Computed values

r2SCAN predicts that Ca<sub>2</sub>CuNiIn<sub>4</sub> (space group Amm2, no. 38) has a density of 6.332 g/cm³, a mean distance to the nearest neighbour of 2.751 Å, a lattice constant a of 7.521 Å, a lattice constant b of 4.350 Å, a lattice constant c of 10.61 Å and a mean distance from the Cu site to its 9 nearest neighbours of 2.860 Å. HSE06 predicts that rhombohedral double perovskite Ba<sub>2</sub>BiSbO<sub>6</sub> has a density of 7.457 g/cm³, a mean distance to the nearest neighbour of 2.179 Å, a lattice constant a of 6.066 Å, a lattice constant c of 14.70 Å and a mean distance from the Ba site to its 6 nearest neighbours of 2.873 Å. As measured, Ba2BiSbO6 (R-3) has a = 6.057, c = 14.781 Å (diffraction). r2SCAN predicts that CrCo2Ni2 (space group C2/m) (remark: doubtful) has a density of 8.668 g/cm³, a mean distance to the nearest neighbour of 2.465 Å, a lattice constant a of 7.778 Å, a lattice constant b of 3.538 Å, a lattice constant c of 5.508 Å and a β of the conventional cell of 133.4 °. r2SCAN gives wolframite-type InVO<sub>4</sub> a density of 5.766 g/cm³, a mean distance to the nearest neighbour of 1.839 Å, a lattice constant a of 4.745 Å, a lattice constant b of 5.636 Å, a lattice constant c of 4.953 Å and a β of the conventional cell of 92.21 °. In experiments on InVO4 (phase not stated), the density is 4.61 g/cm³ (crystalline phase). r2SCAN predicts that CuAlO2 (space group I-42d) has a density of 4.658 g/cm³, a mean distance to the nearest neighbour of 1.852 Å, a lattice constant a of 4.551 Å, a lattice constant c of 8.438 Å and a mean distance from Cu to its 4 nearest neighbours of 2.113 Å. As measured, CuAlO2 (rhombohedral, R-3m) has a density of 5.104 g/cm³ (X-ray). r2SCAN gives MgTiPtIr (space group F-43m, no. 216) a density of 12.63 g/cm³, a mean distance to the nearest neighbour of 2.697 Å, a lattice constant a of 6.229 Å and a mean distance from the Ir site to its 8 nearest neighbours of 2.697 Å. r2SCAN gives KTlO<sub>2</sub> (space group R-3m, no. 166) a density of 7.279 g/cm³, a mean distance to the nearest neighbour of 2.422 Å, a lattice constant a of 3.449 Å, a lattice constant c of 18.30 Å and a mean distance from the Tl site to its 6 nearest neighbours of 2.322 Å. Experiment gives it a = 3.427 Å (CsCl2I type). r2SCAN gives Rb<sub>4</sub>LiI<sub>5</sub> (space group R-3m, no. 166) a density of 3.585 g/cm³, a mean distance to the nearest neighbour of 3.540 Å, a lattice constant a of 4.986 Å, a lattice constant c of 63.47 Å and a mean distance from the Rb site to its 6 nearest neighbours of 3.656 Å. r2SCAN predicts that Mg4ZnCdO6 (space group C2/m) has a density of 5.099 g/cm³, a mean distance to the nearest neighbour of 2.075 Å, a lattice constant a of 5.274 Å, a lattice constant b of 9.211 Å, a lattice constant c of 5.269 Å and a β of the conventional cell of 109.2 °. r2SCAN gives Ta<sub>3</sub>TiV<sub>2</sub>C<sub>6</sub> (space group P4mm, no. 99) a density of 10.25 g/cm³, a mean distance to the nearest neighbour of 2.100 Å, a lattice constant a of 3.089 Å, a lattice constant c of 12.98 Å and a mean distance from the Ti site to its 6 nearest neighbours of 2.174 Å. r2SCAN gives VRhPtZn (space group I-4m2, no. 119) a density of 12.45 g/cm³, a mean distance to the nearest neighbour of 2.657 Å and a mean distance from V to its 12 nearest neighbours of 2.698 Å. r2SCAN gives Ti<sub>3</sub>Ir<sub>2</sub>NiSi<sub>3</sub> (space group P-62m, no. 189) a density of 8.952 g/cm³, a mean distance to the nearest neighbour of 2.509 Å, a lattice constant a of 7.028 Å, a lattice constant c of 2.910 Å and a mean distance from the Si site to its 2 nearest neighbours of 2.457 Å.